Computed values

hexagonal antiperovskite Ba<sub>3</sub>NSb
functional: evGW0
calculated E<sub>gap</sub>: 1.53 eV

orthorhombic O<sub>3</sub>PdSr<sub>2</sub> (No. 71)
functional: DD-r2SCANH with spin-orbit coupling
calculated E<sub>gap</sub>: 2.52 eV

monoclinic Cr<sub>3</sub>NaO<sub>8</sub> (No. 12)
functional: r2SCAN+U
calculated E<sub>gap</sub>: 1.92 eV

trigonal As<sub>2</sub>MgO<sub>6</sub> (No. 162)
functional: HSE
calculated E<sub>gap</sub>: 5.47 eV

monoclinic S<sub>4</sub>SiSr<sub>2</sub> (No. 11)
functional: HSE
calculated E<sub>gap</sub>: 3.97 eV
experiment: optical gap 4.35 eV (roughly, the onset of absorption, at an unstated temperature, by diffuse reflectance, on a powder)

Cs2SnI6 (Fm-3m)
functional: r2SCAN+rVV10
calculated E<sub>gap</sub>: 0.26 eV

orthorhombic N<sub>3</sub>TiZr<sub>2</sub> (No. 71)
functional: r²SCAN
calculated E<sub>gap</sub>: 0.00 eV

orthorhombic Ca<sub>2</sub>CdP<sub>2</sub> (No. 36)
functional: HSE
calculated E<sub>gap</sub>: 2.01 eV
experiment: optical gap 1.98 eV (at an unstated temperature, by optical measurements)